DFT results

PET-MAD-S 1.6+D3(BJ) (machine-learned potential) predicts that AlGaAsSb (P3m1) has a volume of 25 Å3/atom.
PBE+D3 gives a zinc-blende SnC(110) slab (3.6 Å film with H-terminated surfaces) an ionisation energy of 5.0 eV.
rigid-ion Morse (force field) gives Mg3ZnO4 (Pm-3m) an excess enthalpy over a mechanical mixture of Fm-3m ZnO and Fm-3m MgO of 2.529 meV per atom.
DFT-PBE predicts that Si7Ge2C2Sn3 (Cm) has a crystallographic density D_x of 4.218 g/cm3, a ⟨d_NN⟩ of 2.192 Å, a lattice parameter a of 17.04 Å, a unit-cell parameter b of 3.868 Å, a length of lattice vector c of 9.301 Å and a lattice parameter β (conventional cell) of 112.0 degrees.
TPSS predicts that Sn2SSe3 (Cm) has a calculated smallest valence-to-conduction band gap at the same k-point of 1.033 eV.
AM05 gives a neutral vacancy on the Ni sublattice (site 2 of 2) in Ni3CoSi8 (Pmmm) (supercell size: 24 atoms, reference: pure elements) (remark: doubtful: it includes the strain energy of another functional's geometry) a formation energy of 2.7 eV.
DFT-PBEsol gives a Ga substitutional on Al in AlScN2 (C2/m) (biaxial ε_∥ = +1% in (001) ({311} in cubic indices), 1/8 substitution) a substitution energy E_sub of 2.2 eV.
DFT-PBEsol gives an anti-CdCl2-type Cs2O(11-20) slab (R-3m) (d_slab = 6.2 Å) an E_surf of 0.2 J m⁻².
Experimentally, PtZn (P4/mmm) has a volume of 14.40 Å³/atom (diffraction). PET-OMat-S (machine-learned potential) gives PtZn (P2_13) a volume of 15 Å3/atom.
When TiCoO3 (R-3) is measured, the ordered moment is 3.08 μB (ilmenite, for Co, 1.5 K, neutron powder diffraction). PBE0 gives ilmenite-type TiCoO3 a maximum local spin moment of 2.600 Bohr magnetons.
DFT-PBEsol gives Al2YLaO6 (R32) a lattice parameter a of 5.310 Å and a length of lattice vector c of 12.85 Å.
HSE06@PBE predicts that GeSiO4 (Cmmm) (subjected to +2% equibiaxial strain parallel to (001), a {001} plane of the underlying tetragonal lattice) has a calculated width of the largest electronic gap close to E_F of 4.661 eV and a calculated E_gap (HOMO-LUMO) of 4.661 eV.
r2SCAN+D3(BJ)-ATM gives a Ga2AsSb(11-20) slab (P3m1) (d_slab = 4.2 Å) an E_surf of 0.5 J m⁻².
DFT-PBE predicts that a TiHfO4(100) slab (C2/m) (d_slab = 12.2 Å) has a CBM depth below vacuum of 3.5 eV.
DFT-PBEsol gives a (110) slab of SnSeS (~8 Å slab cut parallel to {100} of the cubic parent structure, with O occupying the outermost S sites) a CBM depth below vacuum of 5.2 eV.
DFT-PBE gives a neutral Ni interstitial in Ni (Fm-3m) (27-atom cell) (remark: doubtful: the average over energy may be far from the value at the Fermi level itself, and can even change the other way) a spin polarization near the Fermi level of -62.39 %.
DFT-PBE predicts that AlAgKF5 (Pmmm) (remark: doubtful) has a directional harmonic mean hole mass ⟨1/m_h*⟩⁻¹ of 4.956 m₀.
PBE+D3(BJ) predicts that a free-standing 2D crystal of PtSnSe4 (C2/m) (2 monolayers) has an ionisation energy of 5.3 eV.
PW91 gives Ga2AlIn3N6 (P31m) (remark: doubtful: it includes the strain energy of another functional's geometry) an excess enthalpy over a mechanical mixture of P3m1 InAlN2 and P3m1 InGaN2 of -0.125 meV per atom.
As measured, YNbO4 (C2/c) has a volume of 12.36 Å³/atom (diffraction). MACE-MPA-0 (machine-learned potential) gives YNbO4 (P2/c) a volume of 13 Å3/atom.
MACE-MPA-0+D3(BJ) (machine-learned potential) predicts that a free-standing 2D crystal of Bi2Sb2Se3Te3 (Cm) (3 monolayers) has a cleaving energy of 0.4 J m⁻².
In the lab, AlCaLiF6 (P-31c) shows a band gap of 12.65 eV (single crystal, synchrotron VUV reflection and luminescence excitation spectra). PBE0@PBE predicts that AlCaLiF6 (P312) has a calculated band-gap energy of 10.9 eV.
PW91 gives a B substitutional on C in Si2CGe (R3m) (on 1 of 7 sublattice sites) (remark: doubtful: it includes the strain energy of another functional's geometry) a substitution energy E_sub of -1.7 eV.
DFT-r2SCAN gives Zr substituting for Ca in Ca2Pd3Ge (R-3m) (12.5% Zr) a lattice parameter a of 5.582 Å, a length of lattice vector c of 12.35 Å, a mean distance between the dopant and its 16 nearest neighbours of 3.163 Å and a relative change in volume per atom of -1.268 %.
WC gives the (110) surface of CrB4 (Immm) (9.7 Å film) (remark: doubtful) a near-Fermi-level density of states (DOS, window half-width ≈ 0.2 eV) of 0.320 states/eV per atom.
MACE-MPA-0 (machine-learned potential) gives a La2SO6(001) slab (C2/c) (d_slab = 15.9 Å) an E_surf of 0.9 J m⁻².
DFT-PBEsol predicts that a PbSn2S3(10-10) slab (P-3m1) (d_slab = 3.6 Å) has a CBM depth below vacuum of 4.0 eV.
MS2 gives a rhombohedral GeTe(11-20) slab (d_slab = 12.7 Å) (remark: doubtful: it includes the strain energy of another functional's geometry) an E_surf of 0.4 J m⁻².
PET-OMat-S+D3(BJ) (machine-learned potential) gives a free-standing 2D crystal of MoSTe (P6_3mc) (1 ML) a formation energy of -0.5 eV/atom.
r2SCAN+rVV10 gives As4S3Se3 (Cm) (remark: doubtful) a directional harmonic mean hole mass ⟨1/m_h*⟩⁻¹ of 0.352 m₀.
DFT-PBE predicts that a neutral P-on-Ru antisite in LaRu2P2 (I4/mmm) (25-atom cell) has a mean outward displacement of first-shell atoms from the defect site of 0.103 Å and a maximum host-atom displacement Δr_max of 0.622 Å.
DFT-HSE06 gives AlScLu2O6 (R3) a calculated band-gap energy of 6.3 eV.